SnHfGe₂ in P3m1, #156 was studied in AM05, where its N(E) within ~0.4 eV of E_F equals 0.266 states/eV per atom.
B₅N₂PAs₂ in Cm, #8 was studied in r²SCAN+SOC, where its theoretical direct band gap equals 1.336 eV.
Sn₃S₂Se₄ in P-3m1, #164 ((0001) in-plane biaxial strain of +1.5%) was studied in rVV10 (remark: doubtful: it relaxed to a cell whose proportions differ from the given one's by over 8%; without LO-TO splitting), where its highest phonon wavenumber at q = 0 (without LO–TO splitting) equals 283 cm⁻¹.
Within HSE06, SrCaMgAsP in Cmc2₁, #36 is found to have a theoretical VBM–CBM gap of 1.65 eV.
Within LAK, TlNaCu₂Se₂ in P-3m1, #164 (remark: doubtful: it includes the strain energy of another functional's geometry) is found to have an enthalpy of formation of -0.55 eV per atom.
Within HSE06, CsNaHgSe₂ in I-4m2, #119 is found to have a min. optical phonon freq. at Γ (imag. as negative) of 36.56 cm⁻¹.
Li₂BaCaP₂ in P-3m1, #164 was studied in LDA, where its orientationally averaged effective hole mass (harmonic average) equals 0.206 m0, its G_VRH equals 38.57 GPa, its Hill-averaged Young's modulus equals 92.90 GPa, its c11 equals 111.1 GPa and its c12 equals 23.30 GPa.
Within HSE06, CdHgC₄N₄SeS₃ in P1, #1 (remark: doubtful: it includes the strain energy of another functional's geometry) is found to have an energy relative to the composition-weighted average of CdHgC₄N₄Se₄ and CdHgC₄N₄S₄ in their I-4 forms of -0.206 meV/atom.
Y₃RhZn₂ in P4/mmm, #123 was studied in WC, where its enthalpy of formation equals -0.54 eV per atom.
In₃Ga₅Se₅S₃ in P3m1, #156 was studied in rVV10, where its volume per atom equals 26.2 Å³/atom.
ordered Cd₀.₅Hg₀.₅S in C2, #5 was studied in PBEsol, where its min. optical phonon freq. at Γ (imag. as negative) equals 31.74 cm⁻¹.
AlSeI in C2/m, #12 was studied in SevenNet-l3i5+D3(BJ) (machine-learned potential) (remark: without LO-TO splitting), where its highest phonon wavenumber at q = 0 (without LO–TO splitting) equals 416 cm⁻¹.
AlB₄N₅ in I-4, #82 ((001) in-plane biaxial strain of +4.5%) was studied in r2SCAN, where its ε_zz (z normal to the (001) plane) equals -2.847 %.
MgTe in P42/mnm was studied in B1WC, where its volume per atom equals 34.5 Å³/atom. In experiments on MgTe (P63mc), the volume is 33.00 Å³/atom (diffraction).
Within GW (G0W0@PBEsol), L10 iron platinum in P4/mmm, #123 (at p = 12 GPa) is found to have a theoretical VBM–CBM gap of 0.00 eV.
Within r²SCAN-L, Ti2VGe6 in C222 is found to have a N(E) within ~0.2 eV of E_F of 0.409 states/eV per atom.
Within LDA, Ti2ZnAl3 in Cmmm is found to have a volume per atom of 14.8 Å³/atom.
HfZrAu2 in P4mm was studied in r2SCAN, where its electron-phonon resistivity at 300 K equals 16.9 uOhm cm.
ordered Al₀.₆In₀.₄As in Imm2, #44 was studied in r2SCAN (remark: without LO-TO splitting), where its highest phonon wavenumber at q = 0 (without LO–TO splitting) equals 356 cm⁻¹.
Zn₂GeSiP₄ in I-4, #82 was studied in SevenNet-l3i5 (machine-learned potential), where its G_VRH equals 33.15 GPa, its Hill-averaged Young's modulus equals 86.31 GPa, its c11 equals 101.8 GPa, its c12 equals 58.13 GPa, its c13 equals 57.41 GPa and its c33 equals 103.3 GPa.
HfZrTiTeS₅ in P1, #1 was studied in HSE06+D3(BJ), where its theoretical VBM–CBM gap equals 0.76 eV.
Ca₂Mg₃Al in R-3m, #166 was studied in r2SCAN, where its enthalpy of formation equals -0.16 eV per atom.
Na₂Ga₂S₃Se in R3m, #160 (constrained to the In₂Ga₂S₃Se lattice) was studied in r²SCAN+D3(BJ), where its mean nearest-neighbour distance equals 2.479 Å and its mean distance d_avg of the 4 nearest atoms from the Na site equals 2.759 Å.
Mo₂Ru in Fd-3m, #227 was studied in revTPSS (remark: doubtful: it includes the strain energy of another functional's geometry), where its enthalpy of formation equals 0.38 eV per atom.